Simulation summary

Cd1 Hg2 Te5 Zn2 (R3m, no. 160) | PBE0-1/3 | volume 32.4 Å³ per atom
orthorhombic molybdenum nickel boride | DFT-PBEsol | volume 10.1 Å³ per atom [measured: volume = 10.23 Å³/atom (diffraction)]